Computed values

Compound	Space group	Functional	Site magnetic moment (max.) [μ_B]	Magnetization [T]	Ferromagnetic stabilization energy relative to the lowest competing magnetic order [meV per magnetic atom]	lab value
cesium cobalt oxide (CsCoO2)	Pna21	r2SCAN+U	2.69	0.00	-272	CsCoO2 (Cmce): ordered moment 2.628 μB (for Co, 300 K, neutron powder diffraction)